Calculated properties

GGA-PBE predicts that K2PtBr6 in P21/c has a volume of 33.2 Å^3/atom. In the lab, K2PtBr6 (Fm-3m) shows a volume of 30.80 Å³/atom (diffraction).
r2SCAN+rVV10 predicts that PaF5 in I422, No. 97 has a theoretical band gap volume deformation potential of -4.86 eV, a band gap pressure coefficient of 30.0 meV per GPa and a theoretical volume deformation potential of the minimum direct band gap of -5.04 eV.
r2SCAN meta-GGA gives CrWF6 in Fm-3m, No. 225 a magnetization M of 0.00 μB per atom.
GGA-PBEsol predicts that HfRe2 in P6_3/mmc, No. 194 has a ΔEf of -0.37 eV per atom.